First-principles data

forsterite (Mg2SiO4) (Pnma) by r2SCAN -> mean atomic volume 10.3 Å3/atom [expt.: volume 10.31 Å³/atom (77 K, diffraction)]
Pt2Se (#11) by r²SCAN+rVV10 -> mean atomic volume 18.1 Å3/atom
RuIrO3 (#11) by r2SCAN -> mean atomic volume 12.0 Å3/atom
InWO4 (P-1), no spin by r2SCAN -> mean atomic volume 11.9 Å3/atom
CsKAg4Te2Se (#129) by r²SCAN+rVV10 -> mean atomic volume 28.1 Å3/atom
ZnRh2SnO6 (C2/m) by r²SCAN+rVV10 -> mean atomic volume 11.4 Å3/atom
AuGaZrO4 (C2/m) by r²SCAN+rVV10 -> mean atomic volume 14.1 Å3/atom
Pb4Ni4O13 (F-43m) by r2SCAN -> mean atomic volume 11.3 Å3/atom
Ni9Cu3Ge10Si2 (#6) by r²SCAN+rVV10 -> mean atomic volume 13.4 Å3/atom
hafnium tetrafluoride (#69), non-spin-polarized by r2SCAN -> mean atomic volume 13.0 Å3/atom [expt.: HfF4 (C2/c): volume 11.89 Å³/atom (diffraction)]
ZnNiSb2S5 (#13) by r²SCAN+rVV10 -> mean atomic volume 22.8 Å3/atom
NbV7Te8 (#12) by r²SCAN+rVV10 -> mean atomic volume 22.7 Å3/atom
TlMg2OsO6 (#146) by HSE06 -> mean atomic volume 11.3 Å3/atom
HfRu2Se6 (#193) by r²SCAN+rVV10 -> mean atomic volume 21.8 Å3/atom
Cu5InSe4 (P1) by r²SCAN+rVV10 -> mean atomic volume 19.7 Å3/atom
AlSnTaO6 (#149) by r²SCAN+rVV10 -> mean atomic volume 10.5 Å3/atom
Ag2GaAlS4 (#82) by r2SCAN -> mean atomic volume 21.4 Å3/atom
CaFe6O10 (#2) by r²SCAN+U -> mean atomic volume 11.8 Å3/atom
K2SnTe5 (#140) by r2SCAN -> mean atomic volume 35.8 Å3/atom
HfPt4Al (#139) by r2SCAN -> mean atomic volume 15.4 Å3/atom
BaNiTe3 (#221) by r2SCAN -> mean atomic volume 29.1 Å3/atom
Co2MnSi (#44) by r2SCAN -> mean atomic volume 11.3 Å3/atom [expt.: Co2MnSi (Fm-3m): volume 11.09 Å³/atom (diffraction)]
CaCuNiTe3 (Pm) by r2SCAN -> mean atomic volume 27.2 Å3/atom
BaBe6Si2P2 (#12) by r2SCAN -> mean atomic volume 14.9 Å3/atom
FeRhO3 (#194) by HSE06 -> mean atomic volume 10.7 Å3/atom
NaBaAlWO6 (#129) by r2SCAN -> mean atomic volume 11.6 Å3/atom
MnIr2O5 (#136) by r²SCAN+U -> mean atomic volume 11.4 Å3/atom
Nb2PdSn2 (#62) by r2SCAN -> mean atomic volume 19.8 Å3/atom
Sc2Si (#129) by r2SCAN -> mean atomic volume 20.3 Å3/atom
InSiS (#164) by r²SCAN+rVV10 -> mean atomic volume 24.3 Å3/atom
TlGeSe3 (P21/c) by r2SCAN -> mean atomic volume 30.8 Å3/atom
LaCu2O4 (#15) by HSE06 -> mean atomic volume 12.0 Å3/atom